Computed values

| crystal | space group | case | method | remark | result | experimental value |
|---|---|---|---|---|---|---|
| TcCuO4 | I-4 | - | r²SCAN+U | - | volume 20.3 Å³ per atom | - |
| PdLi2H2 | I4/mmm | - | DFT-r2SCAN | - | phonon-limited resistivity at 300 K along the best direction in r2SCAN 7.42 μΩ cm; ratio of the highest to the lowest resistivity by direction in r2SCAN 18.30; phonon-limited resistivity at 77 K by Ziman's formula in r2SCAN 0.79 μΩ cm; rise of the phonon-limited resistivity with temperature at 300 K in r2SCAN 0.559 % per K; Drude lifetime of the electrons at 300 K in r2SCAN 42.7 fs; plasma energy in r2SCAN 3.25 eV | - |
| BeGeN2 | Pmc2_1 | - | r²SCAN+rVV10 | - | bulk modulus 215 GPa | - |
| Ta4CN3 | P-6m2 | - | DFT-r2SCAN | - | density 14.78 g/cm³; energy above competing phases 102 meV/atom; cohesive energy 7.81 eV/atom; states at Fermi level 0.44 per eV per atom | - |
| GeSiB5 | Cm | - | r²SCAN+rVV10 | - | net magnetic moment 0.00 μB per atom | - |
| π-Ni2Cr3N | - | - | DFT-r2SCAN | - | density 7.38 g/cm³; cohesive energy 4.31 eV/atom; states at Fermi level 0.661 per eV per atom | - |
| BiLi2Na | Fm-3m | temperature: 300, bands: hse06, carriers: electrons, doping: 19 | AMSET without the carriers' screening of phonons (r²SCAN's bands fitted to HSE06's, with spin-orbit coupling) | - | Seebeck coefficient with 10¹⁹ electrons per cm³ at 300 K by AMSET -220 μV/K; peak power factor with electrons at 300 K by AMSET 10.3 μW/(cm K²); peak power factor with electrons at 300 K by AMSET along the best axis 10.3 μW/(cm K²); ratio of the best axis's peak power factor with electrons at 300 K by AMSET to the worst axis's at that doping 1.0; peak figure of merit with electrons at 300 K for an assumed lattice 0.24 | - |
| AlBi3O6 | Cmc2_1 | - | r²SCANh | - | volume 15.2 Å³ per atom | - |
| PtMgO3 | C2/m | - | DFT-r2SCAN | - | calculated band gap 1.82 eV | - |
| perovskite VCeO3 | Pnma | - | r²SCAN+U | - | volume 12.0 Å³ per atom | volume = 11.87 Å³/atom (diffraction) |
| LaRu3C | Pm-3m | - | r²SCAN+rVV10 | - | calculated band gap 0.00 eV | - |
| Sc3GaO | Pm-3m | spin-orbit: if heavy | DFT-r2SCAN | - | phonon-limited resistivity at 300 K along the best direction in r2SCAN, with any correction for spin-orbit coupling 32.49 μΩ cm; ratio of the highest to the lowest resistivity by direction in r2SCAN, with any correction for spin-orbit coupling 1.00; phonon-limited resistivity at 77 K by Ziman's formula 3.46 μΩ cm; rise of the phonon-limited resistivity with temperature at 300 K in r2SCAN, with any correction for spin-orbit coupling 0.396 % per K; Drude lifetime of the electrons at 300 K in r2SCAN, with any correction for spin-orbit coupling 11.3 fs; plasma energy in r2SCAN, with any correction for spin-orbit coupling 3.64 eV | - |
| BiCa | P6_3/mmc | element: Bi | r²SCAN with spin-orbit coupling | - | field gradient Vzz at Bi 89.71 10²¹ V/m²; asymmetry η of the gradient at Bi 0.00; quadrupole coupling of ²⁰⁹Bi 915.4 MHz; frequency of ²⁰⁹Bi's highest NQR line 152.6 MHz | - |
| Al5Mn13Cu6Te24 | C222 | - | a learned potential, quasi-harmonic to first order, on a structure that the potential relaxed and DFT didn't | - | thermal expansion along c at 300 K by a learned potential 0.9 10⁻⁶/K | - |
| PbSr2 | Pnma | - | HSE06 with spin-orbit coupling | - | inversion energy by HSE06 (negative if inverted) 0.06 eV; band gap by HSE06 with spin-orbit coupling 0.06 eV; topological band gap by HSE06 0.00 eV | - |
| Pt3Al5Ge | P3m1 | (10-12) surface | DFT-r2SCAN | - | surface energy 1.31 J/m² | - |
| Al5LiS8 | P-4 | - | time-dependent r²SCAN | - | main peak of electron energy loss by TDDFT 18.8 eV | - |
| Ti2N2ICl | Pmma | - | r²SCAN+rVV10 | - | bulk modulus 34 GPa | - |
| Y2Si2O7(102) | P4_12_12 | - | DFT-r2SCAN | - | surface energy 1.40 J/m² | - |
| HfAl6Ga4Pb3O20 | C2/m | - | DFT-r2SCAN | - | shear modulus 57 GPa; Young's modulus 147 GPa | - |
| CaGeO3 wollastonite(001) | - | - | DFT-r2SCAN | perhaps lowered by a distortion | surface energy 0.70 J/m² | - |
| AlGaZnCu2Se5 | P1 | - | DFT-r2SCAN | - | formation energy -0.69 eV per atom | - |
| SnHf6Pt7S28 | R-3 | - | r²SCAN+rVV10 | - | volume 21.2 Å³ per atom | - |
| Al4Na11KF24 | R3 | - | r²SCAN, of the electrons alone, at long wavelengths | - | birefringence 0.002; refractive index 1.356 | - |